Simulation summary

an independent-particle absorption spectrum (r2SCAN, shifted to G0W0's gap) gives monoclinic O₅₂Sn₂₇ (P2/m) (gap: G0W0, wavelength: 589, thickness: 500) a theoretical absorption onset relative to the band gap of 1.94 eV, an optical constant n at 589 nm of 1.95 and a 589 nm birefringence of 0.126. DD-RSH-CAM with spin-orbit coupling predicts that monoclinic BaGaO₅ScSr (C2) has a theoretical E_g of 6.0 eV. r²SCAN gives cubic Co₂LiSi (Fm3̄m) a heat of formation of -0.3 eV/atom. r2SCAN+D4 predicts that monoclinic AsSe₄Te (C2/m) has a crystal density of 5.69 g/cc, an E_hull (compound itself excluded from the hull) of 78 meV atom⁻¹ and a total DOS at the Fermi energy of 0.46 per eV per atom. isotropic Eliashberg theory in PBEsol gives tetragonal Mo₅Si₃ (I4/mcm) a superconducting T_c within the isotropic approximation to Eliashberg theory of 1.6 K. r²SCAN predicts that orthorhombic Cs₂CuTe₄TiTl (P2₁2₁2₁) has a magnetic moment of 0.0 μB per atom. ensemble Monte Carlo (on r2SCAN's valleys corrected by HSE06, with an input set by hand) predicts that BeSiS3 (C2221) (bands: hse06, direction: fastest, kelvin: 300, field: 20, length: 50, height: 0.4) (remark: with an input chosen by hand) has a μ_e along the field (Monte Carlo) of 410 cm²/Vs. r2SCAN+rVV10 gives rhombohedral F₇NSi (R3m) a cell volume per atom of 16 Å^3/atom. r²SCAN predicts that orthorhombic Al₆Au₂Pt (Immm) has a cell volume per atom of 18 Å^3/atom. HSE06, with r2SCAN's spin-orbit correction predicts that orthorhombic CeS₄Sr₂ (Pbam) has a theoretical band gap energy E_g of the photodiode material of 2.17 eV. HSE06 predicts that orthorhombic GaIrSi (Cmce) has a theoretical E_g of 0.4 eV. r²SCAN predicts that Tm3Pt4 (R-3) (remark: 4f moments left out) has a magnetic moment of 0.0 μB per atom. HSE06 predicts that Ga3BN2 (P21/c) has a heat of formation of -0.1 eV/atom. r²SCAN gives Sc3B3N (P-3m1) a heat of formation of -1.2 eV/atom. Monte Carlo on r2SCAN's valleys predicts that MgAl2Se4 (I-4) (bands: r2scan, direction: fastest, kelvin: 300, field: 100, length: 50) has a μ_e along the field (Monte Carlo) of 160 cm²/Vs. r²SCAN gives orthorhombic S₂SiZn₂ (Imm2) a G of 39 GPa and a modulus of elasticity of 100 GPa. HSE06 predicts that CaTa2O4 (Cmm2) has a cell volume per atom of 12 Å^3/atom. r2SCAN+rVV10 predicts that the (201) surface of VO2Cl (Pnma) has a specific surface energy of 0.2 J/m². r2SCAN+D4 gives hexagonal AsP (P6₃mc) a compression modulus of 29 GPa. r²SCAN predicts that hexagonal Hf₃N₈V₄ (P6₃/mmc) has a crystal density of 9.21 g/cc, an E_hull (compound itself excluded from the hull) of 137 meV atom⁻¹ and an atomisation energy per atom of 6.53 eV/atom. r²SCAN gives alpha-Ga₂O₃ (R3̄c) a cell volume per atom of 10 Å^3/atom. Measurements on Ga2O3 (C2/m) find a volume of 10.44 Å³/atom (273 K, diffraction). Boltzmann equation in r2SCAN+rVV10 gives monoclinic AsGa₃S₃ (Cm) (temperature: 300) an average κ_lat (r2SCAN+vdW, 300 K) of 13.0 W/mK, a minimum principal component of κ_ph(300 K) from the BTE at the r²SCAN level of 12.16 W/mK, a ratio of κ_L in the most conductive direction to that in the least conductive at room temperature (Boltzmann transport, r²SCAN) of 1.16, an average relative linewidth ⟨Γ/ω⟩ at room temperature from the r2SCAN phonon Boltzmann equation of 0.75 % and an off-diagonal fraction κ_OD/κ_L at room temperature (BTE, r2SCAN) of 0.55 %. r2SCAN+rVV10 predicts that a (111)-oriented surface of monoclinic Bi₃I₆Te₂Tl (C2) has a specific surface energy of 0.2 J/m². r2SCAN with the coupling to phonons gives cubic Be₇Ni (Fm3̄m) (spin-orbit: if heavy) a Sommerfeld coefficient γ (r2SCAN, SOC-corrected where applicable) of 5.68 mJ/(mol K²).